Formula	Symmetry	System	Theory	Remark	Result	experimental value
MoGa	I41/amd, tetragonal	-	MACE-MPA-0 (machine-learned potential)	-	average volume per atom 15.1 Å³/atom	-
C26H16Se2	P21/c, monoclinic	-	vdW-DF2	-	harmonic average of the effective mass of holes over crystal directions 2.265 m_0	-
rhombohedral CoLa2MnO6	-	-	DFT (PBEsol)	without LO-TO splitting	ω_max(Γ) 611 cm-1	CoLa2MnO6 (P21/c): highest zone-centre phonon 642 cm⁻¹ (polycrystal, 295 K, Raman)
Na3CrH6	C2/m, monoclinic	-1% (001) biaxial strain	DFT (PBEsol)	-	largest atomic spin magnetic moment 2.639 μ_B; median photon energy hν for optical transitions 6.021 eV; strain energy per atom 0.667 meV per atom; mean in-plane stress (negative in compression) -0.661 GPa	-
2H-YCuO2	-	-	r²SCANh	-	strong-absorption edge at α = 10 × 10⁴ cm⁻¹ 3.887 eV; optical reflectivity at a wavelength of 589 nm 13.29 %; n(589 nm) 2.148; extinction coefficient k at 589 nm 0.000; n(193 nm) 1.790; extinction coefficient k at 193 nm 0.434	-
Sb2AsBi	I-42d, tetragonal	-	r²SCAN+rVV10	doubtful	electronic density of states near the Fermi level (within about 0.2 eV) 0.576 states/eV per atom	-
CeNi2Si2	I4/mmm	-	DFT (PBEsol)	-	electronic density of states near the Fermi level (within about 0.2 eV) 1.150 states/eV per atom	-
CuGaClBr3	P1, triclinic	-	DFT (r2SCAN)	-	Debye temperature from elastic constants 141.6 K	-
SnCd4Se2Te3	R3m	-	PET-MAD-S 1.6 (machine-learned potential)	without LO-TO splitting	ω_max(Γ) 148 cm-1	-
CrRh5	Cmmm, orthorhombic	-	DFT (PBEsol)	-	electronic density of states near the Fermi level (within about 0.2 eV) 0.971 states/eV per atom; spin polarization around the Fermi energy 22.35 %; largest atomic spin magnetic moment 1.277 μ_B	-
epsilon-iron monosilicide	P213, cubic	-	DFT (r2SCAN)	doubtful: two programs disagree under PBEsol	extinction coefficient k at 589 nm 2.286	-
h-iron(II,III) oxide	Cmcm, orthorhombic	-	DFT (r2SCAN)	not the ground state	longest Fe–X distance (X = first-shell neighbor) 2.151 Å	-
C24H12B2N4S4	P-1, triclinic	-	PBEsol+D3(BJ)	-	average volume per atom 11.5 Å³/atom	volume 12.53 Å³/atom (173 K, diffraction)
BaVAs2O8	C2/m, monoclinic	-	AM05	-	magnetic moment 0.08 μB per atom	-
MoZn	I4/mmm, tetragonal	+2% (100) biaxial strain	r²SCAN+rVV10	-	average volume per atom 15.1 Å³/atom	-
Y3Pt2Ni3	P-62m, hexagonal	-	hybrid DFT (HSE06)	doubtful: it includes the strain energy of another functional's geometry	ΔHf -0.81 eV atom⁻¹	-
ordered As2S1.5Te1.5	-	2D sheet, under an in-plane biaxial strain of -3%	DFT (PBEsol)	-	strain energy per atom 10.23 meV per atom; average in-plane stress σ2D (+ tensile, − compressive) -2.075 N/m	-
Ag4BaAs2	R-3m	-	DFT (r2SCAN)	-	theoretical energy gap 0.00 eV	-
AgHgSI	Pmma, orthorhombic	+0.8% (001) biaxial strain	WC	-	harmonic average of the effective mass of holes over crystal directions 1.236 m_0	-
ordered Al2Te1.5Se1.5	Cm, monoclinic	-	DFT (PBEsol)	-	theoretical energy gap 2.02 eV	-
Ca2AuCu4As3	P-4m2, tetragonal	+1.2% (001) biaxial strain	hybrid DFT (HSE06)	-	electronic density of states near the Fermi level (within about 0.2 eV) 0.185 states/eV per atom	-
fcc krypton	Fm-3m, cubic	-	rVV10	-	electron effective mass 0.43 m_0	electron mass 0.5 m_e (solid, from Wannier series of methyl iodide impurity, impurity absorption spectra)
Ru2B3	P63/mmc, hexagonal	-	DFT (PBEsol)	-	electronic density of states near the Fermi level (within about 0.2 eV) 0.200 states/eV per atom	-
Mg2CdHgTe4	I-4, tetragonal	+1.5% (001) biaxial strain	PET-OMat-S (machine-learned potential)	-	average volume per atom 35.8 Å³/atom	-